Calculated properties

r2SCAN+rVV10 run on Li3O4Sb (space group P2/c, no. 13) finished: mean atomic volume = 9.3 A^3/atom [expt.: volume 9.49 Å³/atom (293 K, diffraction)]
r²SCAN run on Cu5Eu (space group P6/mmm, no. 191) finished: mean atomic volume = 15.2 A^3/atom
GGA-PBE run on B4ScTa (space group Pmmm, no. 47) finished: mean atomic volume = 9.4 A^3/atom
r²SCAN run on GePbTeZr (space group P4/nmm, no. 129) finished: mean atomic volume = 26.0 A^3/atom